crystal & space group & system & functional & result & measured \\
\hline
Cs4TaSbCl12 & P4/mmm & - & r2SCAN+rVV10 & ΔHf -1.92 eV atom⁻¹ & - \\
ordered In0.5Al0.5S & I4/mcm & - & r²SCAN & ΔHf -1.01 eV atom⁻¹ & - \\
Y2Co2Ni15 & P63/mmc & - & r²SCAN & ΔHf -0.16 eV atom⁻¹ & - \\
CaCuH3 & Pm-3m & - & r²SCAN & calculated E_gap 0.00 eV & - \\
KAuO2 & Immm & - & r2SCAN+rVV10 & bulk modulus K 40 GPa & - \\
MnO & P42/mnm & - & r²SCAN & density 4.35 g/cm^3; decomposition energy ΔEd (compound minus competing phases) 36 meV per atom; cohesive energy 4.90 eV atom⁻¹ & MnO (Fm-3m): cohesive energy 915.1 kJ/mol (enthalpy of atomisation at 298 K); MnO (manganosite, cubic, Fm-3m): density 5.37 g/cm³ \\
chalcopyrite CuGaTe2 & I-42d & - & r2SCAN+rVV10 & density 5.99 g/cm^3; decomposition energy ΔEd (compound minus competing phases) -33 meV per atom; cohesive energy 3.36 eV atom⁻¹ & density 5.99 g/cm³ (chalcopyrite), cohesive energy 3.239 eV per atom (heat of atomization) \\
MgBr2 & Fd-3m & nonmagnetic calculation & r2SCAN+rVV10 & ΔHf -1.71 eV atom⁻¹ & MgBr2 (hexagonal, P-3m1): formation enthalpy -524.3 kJ/mol, or -1.811 eV/atom (298 K) \\
LiTl2InF6 & Fm-3m & - & PBE0 & calculated E_gap 5.96 eV & - \\
TiPt2 & Immm & - & r²SCAN & density 15.90 g/cm^3; decomposition energy ΔEd (compound minus competing phases) 43 meV per atom; cohesive energy 6.29 eV atom⁻¹; density of states at the Fermi level 0.57 per eV per atom & - \\
Co2TiO4 & R3m & - & r2SCAN+U+rVV10 & largest atomic magnetic moment 2.55 Bohr magnetons; saturation magnetisation μ_0M_s 0.47 T; energy advantage of parallel spin alignment over the best alternative arrangement -20 meV per magnetic atom & Co2TiO4 (alloy, Fd-3m): ordered moment 2.11 μB (for Co, 1.6 K, neutron powder diffraction) \\
Cl2O4 & P212121 & - & r2SCAN+D4 & total magnetic moment per atom 0.00 μB/atom & - \\
K2NiCoCl6 & P21/c & - & r2SCAN+U+rVV10 & largest atomic magnetic moment 2.64 Bohr magnetons; saturation magnetisation μ_0M_s 0.00 T; energy advantage of parallel spin alignment over the best alternative arrangement -86 meV per magnetic atom & - \\
Cd3P2 & Pn-3m & - & r2SCAN+rVV10 & ΔHf 0.07 eV atom⁻¹ & Cd3P2 (P42/nmc): formation enthalpy -27.4 kcal/mol, or -0.238 eV/atom (298 K) \\
LuCr(BO3)2 & R-3 & double counting: following, kelvin: 600 & PBEsol+DMFT at 600 K, paramagnetic & maximum single-axis long-lived local moment of the paramagnetic phase from DMFT 3.0 Bohr magnetons; largest equal-time local moment along one axis in DMFT 3.10 Bohr magnetons & - \\
Li4Cr2H13 & P1 & - & r²SCAN & total magnetic moment per atom 0.00 μB/atom & - \\
NaAg(NO2)2 & Fdd2 & - & r²SCAN & density 3.37 g/cm^3; decomposition energy ΔEd (compound minus competing phases) 143 meV per atom; cohesive energy 3.66 eV atom⁻¹ & density 3.26 g/cm³ (II, 298 K) \\
CaGd3SbO4 & Cm & - & GGA-PBE & ΔHf -2.84 eV atom⁻¹ & - \\
BaThBr6 & Pmma & - & HSE & calculated E_gap 4.00 eV & - \\
RbCd2Bi2 & I4/mmm & - & r²SCAN & total magnetic moment per atom 0.00 μB/atom & - \\
ScMgCuHg & F-43m & - & r²SCAN & density 7.58 g/cm^3; cohesive energy 2.82 eV atom⁻¹; density of states at the Fermi level 0.52 per eV per atom & - \\
NaPt2Be & P63/mmc & - & r2SCAN+rVV10 & atomic volume 15.4 A^3/atom & - \\
HgTaS2 & R-3m & - & r2SCAN+D3 & ΔHf -0.87 eV atom⁻¹ & - \\
Ag2ScCrO4 & R-3m & - & r2SCAN+U & ΔHf -2.09 eV atom⁻¹ & - \\